Benchmark for Be12Mo (I4/mmm)

Lattice constant c: expt.: 4.243 Å (tetragonal); 4.232 Å | calculated: r²SCAN 4.199 Å
Density: expt.: 3 g/cm³ (ceramic, 298 K) | calculated: r²SCAN 3.11 g/cm³
Band gap: expt.: 0 eV (metallic, no gap) | calculated: r²SCAN 0.00 eV